Task: estimate the r2SCAN and r2SCAN+rVV10 result for HgCd3S4 [P-43m].
Answer: electronic permittivity 6.26, ionic permittivity 5.15, refractive index 2.50, birefringence 0.000, reflectance below the gap 0.184 and electronic polarisability 30.6 Å³ per formula unit

Task: estimate the r²SCAN result for BaIrIn2 [No. 63].
Answer: rms displacement along one axis at 0 K (Ba) 0.041 Å, rms displacement along one axis at 0 K (Ir) 0.035 Å and rms displacement along one axis at 0 K (In) 0.040 Å

Q: What does r²SCAN give for Lu [No. 194]?
A: The highest phonon frequency is 115 cm-1, the mean phonon frequency is 86 cm-1, the Debye temperature of the mean phonon frequency is 164 K, the widest phonon gap is 0 cm-1, the zero point energy is 15.9 meV/atom and the isochoric specific heat at 298 K is 0.140 J/(g K).
Measurements on it find a Debye temperature of 184 K (from ultrasonic elastic constants).

Task: estimate the r2SCAN+rVV10 result for Ga4TeSe3 [No. 186] (absolute temperature 300 K).
Answer: lattice thermal conductivity within one 100 nm grain (a) 9.0 W/(m K), lattice thermal conductivity within one 100 nm grain (b) 9.0 W/(m K) and lattice thermal conductivity within one 100 nm grain (c) 0.34 W/(m K)